{"formula": "BaPtZnAl2", "sg": "I4mm", "xc": "vdW-DF-C09", "atomic volume [Å^3/atom]": 21.4}
{"formula": "YScSbAsO8", "sg": "I-4m2", "xc": "DFT-LDA", "conduction-band effective mass [m_0]": 0.52}
{"formula": "rock-salt SrO", "sg": "Fm-3m", "xc": "WC", "atomic volume [Å^3/atom]": 16.9, "lab value": "volume = 17.18 Å³/atom (diffraction)"}
{"formula": "SrMn2As2", "sg": "P-3m1", "xc": "HISS", "remark": "not the ground state; doubtful: it relaxed to a cell whose proportions differ from the given one's by over 8%; without LO-TO splitting", "highest Γ-point phonon frequency [cm⁻¹]": 202}